Simulation summary

Formula & Space group & System & Method & Remark & Result & measured \\
\hline
Cu$_{3}$P$_{4}$S$_{3}$Br$_{3}$ & Pnma & vacancy on the S sublattice (V$_{S}$), Wyckoff position 4c at (0.44, 0.25, 0.38) & HSE & - & (0/−) acceptor level above the valence band 2.10 eV; (0/−) acceptor level below the conduction band 0.61 eV; (−/2−) double acceptor level above the valence band 2.63 eV; (−/2−) double acceptor level below the conduction band 0.08 eV & - \\
Nb$_{5}$N$_{6}$ & P6$_{3}$/mcm & (0001) facet, terminated by half a plane of Nb, with 3 N beneath & r²SCAN & - & electron work function 3.32 eV & - \\
CsNO2 & P3121 & C on O's site, in equilibrium with the phases into which the crystal would decompose & r2SCAN with HSE06 band edges & further charges may be stable & defect formation enthalpy with the Fermi energy at midgap 6.44 eV & - \\
ZnYPO & R-3m & neutral vacancy on the P sublattice (V$_{P}$), at the P-rich extreme & r²SCAN & - & unrelaxed E$_{form}$ 3.84 eV & - \\
yttrium aluminium monoclinic (Y$_{4}$Al$_{2}$O$_{9}$) & P2$_{1}$/c & O self-interstitial (O$_{i}$), Δμ at the growth limit of lowest defect ΔH$_{f}$ & r2SCAN with HSE06 band edges & further charges may be stable & defect formation enthalpy with the Fermi energy at midgap 0.36 eV & - \\
(V$_{x}$Al$_{1-x}$)$_{2}$O$_{3}$ (x = 0.125) & R-3c & random substitutional alloy & r2SCAN+U & - & average magnitude of the local V spin moment (atomic spheres) 1.50 Bohr magnetons & - \\
Yb4Mg3H14 & P-62m & (20-21) surface, ending in 4 H (out of 5 H) over H & r²SCAN & - & electron work function 3.16 eV & - \\
NaGdSe2 & R-3m & (0001) surface, ending in half a plane of Na over Se, from the bulk band edges & HSE & - & electron affinity (EA) 1.12 eV & - \\
Mg$_{3}$La & Fm-3m & (1 0 0) facet, terminated by half a plane of Mg, with LaMg beneath & r²SCAN & - & direction-averaged surface stress (tensile positive) 0.8 N/m & - \\
W0.75Nb0.25 & Im-3m & random alloy & r²SCAN & - & mixing energy -47.3 meV atom⁻¹; solid-solution interaction parameter W -0.252 eV per shared site; density ρ 16.38 g/cm^3; volume expansion relative to Vegard's rule -0.5 % & - \\
Ti$_{3}$Ca$_{2}$O$_{8}$ & C2/m & Ti-on-Ca antisite defect (Ti$_{Ca}$) & r2SCAN with HSE06 band edges & further charges may be stable & (3+/2+) triple donor level above the valence band 0.83 eV; (3+/2+) triple donor level below the conduction band 3.59 eV; (2+/+) double donor level above the valence band 3.62 eV; (2+/+) double donor level below the conduction band 0.80 eV & - \\
Hg2(AsO4)F & C2/c & - & r2SCAN with HSE06 band edges & - & p-type doping limit above the VBM 1.26 eV; n-type pinning energy below the conduction band minimum -0.32 eV & - \\
WCe$_{2}$C$_{2}$ & P4$_{2}$/mnm & (1 0 1) facet, Ce-terminated, with C beneath & r²SCAN & - & electron work function 2.50 eV & - \\
Bi$_2$IrO$_6$ & Pc & neutral oxygen-site vacancy, site 2a at 0.15 0.01 0.81, O-rich & r²SCAN & - & energy of formation 0.40 eV & - \\
PtRhTe4 & P2/m & (100) surface, ending in 2 Te over PtRh & r2SCAN+rVV10 & - & outward shift δz of outer Te atoms with respect to mid-slab 0.01 Å & - \\
SnHfS$_{3}$ & Pnma & - & r2SCAN+rVV10 with HSE06 band edges & - & p-type doping limit above the VBM 0.03 eV; n-type pinning energy below the conduction band minimum -0.02 eV & - \\
SnHgCu$_{2}$SeS$_{3}$ & Cm & F at the S position (F$_{S}$), on the 2a site, fractional coordinates 0.89, 0, 0.77 & r2SCAN with HSE06 band edges & further charges may be stable & (+/−) transition level above the valence band 0.57 eV; (+/−) transition level below the conduction band 0.05 eV & - \\
Hf2S & P63/mmc & (10-11) surface, ending in HfS over Hf & r²SCAN & - & direction-averaged surface stress (tensile positive) 2.7 N/m & - \\
Sn$_{3}$Se$_{3}$S & P2$_{1}$/m & - & HSE & - & computed energy band gap of an isolated layer 0.73 eV & - \\
LaBa$_{2}$SbO$_{6}$ & R-3 & (10-11) facet, terminated by half a plane of La, with O beneath, from the bulk band edges & r²SCAN & - & IP 3.23 eV & - \\
Al$_{4}$Ba$_{7}$Sb$_{9}$ & Pmmn & (1 1 0) facet, terminated by half a plane of Sb, with Ba beneath & r2SCAN+rVV10 & - & outward shift δz of outer Sb atoms with respect to mid-slab -0.21 Å & - \\
calcite calcium carbonate & - & (0001) facet, terminated by half a plane of Ca, with CO$_{3}$ beneath & r²SCAN & - & E$_{surf}$ 0.78 J/m² & CaCO3 (R-3c): surface energy 0.23 J/m² (single crystal, solid-vapour) \\
rhombohedral β-cuprous thiocyanate & - & (11-20) facet, CuSCN-terminated, with CuSCN beneath, from the bulk band edges & r²SCAN & - & IP 4.88 eV & CuSCN (3-layer polytype, R3m): ionisation energy 5.72 eV (film, nanostructure, synchrotron photoemission) \\
Zn$_{4}$TeSe$_{3}$ & P-43m & Se$_{i}$ migration, path: the easiest & HSE06 on a learned potential's paths & - & migration energy barrier 0.75 eV & - \\
ZnMg$_{2}$SeS$_{2}$ & Cmc2$_{1}$ & vacancy on the S sublattice (V$_{S}$) & r2SCAN with HSE06 band edges & - & ZPL for capture of a valence-band hole (initial charge state +1) 2.09 eV; E$_{rel}$ (h⁺ capture at q = +1) 1.20 eV; average phonon energy for hole capture in charge state +1 23 meV; lower bound on the HR factor for hole capture at charge +1 53.1; classical energy barrier for hole capture by multiphonon emission at charge +1 0.17 eV; peak emission energy E$_{em}$ for hole capture at charge +1 (if radiative) 0.90 eV & - \\
MgO & Fm-3m & Sc on Mg's site next to a vacancy of Mg & PBE0 & - & complex binding energy for (Sc$_{Mg}$–V$_{Mg}$)$^{••}$ from Sc$_{Mg}^{•}$ + V$_{Mg}^{•}$ (positive if bound) 0.06 eV; complex binding energy for (Sc$_{Mg}$–V$_{Mg}$)$^{•}$ from Sc$_{Mg}^{•}$ + V$_{Mg}^{×}$ (positive if bound) 0.35 eV; complex binding energy for (Sc$_{Mg}$–V$_{Mg}$)$^{×}$ from Sc$_{Mg}^{•}$ + V$_{Mg}$′ (positive if bound) 0.73 eV; complex binding energy for (Sc$_{Mg}$–V$_{Mg}$)′ from Sc$_{Mg}^{•}$ + V$_{Mg}$′′ (positive if bound) 1.05 eV & - \\
calcium aluminum silicon nitride (CaAlSiN$_{3}$) & P2$_{1}$ & (1 0 -1) facet, N-terminated, with Si beneath, from the bulk band edges & r²SCAN & - & IP 4.19 eV & - \\
Ni0.746Ir0.254 & Fm-3m & random alloy & r²SCAN & - & average Ni–Ni nearest-neighbor distance 2.53 Å; average first-neighbour Ni–Ir interatomic distance 2.56 Å; average Ir–Ir nearest-neighbor distance 2.60 Å & - \\
GaP$_{2}$O$_{6}$F & C2/c & (1 0 -1) facet, PO-terminated, with GaO$_{4}$F beneath, from the bulk band edges & HSE & - & electron affinity (EA) 4.37 eV & - \\
Ge$_{3}$Se$_{4}$ & C2/m & (1 0 0) facet, terminated by half a plane of Ge, with 2 Se beneath & r²SCAN & - & direction-averaged surface stress (tensile positive) 0.9 N/m & - \\
rutile (titanium(IV) oxide) & - & Al-H pair (Al$_{Ti}$–H$_{i}$) & HSE & sensitive to the host's soft mode & complex binding energy for Fermi level at the host's own trapped hole's level (positive if bound) -0.04 eV; complex binding energy for Fermi level in the middle of the gap (positive if bound) 0.12 eV; complex binding energy for Fermi level at the host's own trapped electron's level (positive if bound) 0.13 eV; complex binding energy for neutral pair from neutral constituents (positive if bound) 2.96 eV & - \\
ZnCaSi & P6$_{3}$/mmc & (0001) facet, terminated by half a plane of Ca, with ZnSi beneath & r²SCAN & - & outward shift δz of outer Ca atoms with respect to mid-slab -0.41 Å & - \\